We ran DFT-PBE on rhombohedral InGaAl2O6 (space group R3, #146) (-1.6% biaxial strain in the (0001) plane) and found that its lattice constant a is 5.002 Å, its lattice constant c is 13.72 Å, its density is 5.604 g/cm³, its mean distance to the nearest neighbour is 1.923 Å, its shortest distance from In to its first shell of neighbours is 2.079 Å and its longest distance from In to its first shell of neighbours is 2.276 Å.
When layered LiNbO2 (at 3 GPa) is calculated with DFT-r2SCAN, the lattice constant a is 2.891 Å, the lattice constant c is 10.34 Å, the density is 5.854 g/cm³, the mean distance to the nearest neighbour is 2.101 Å, the shortest distance from Li to its first shell of neighbours is 2.092 Å and the longest distance from Li to its first shell of neighbours is 2.092 Å. As measured, LiNbO2 (P63/mmc) at ambient pressure has a = 2.9, c = 10.46 Å (experimental value quoted from earlier work).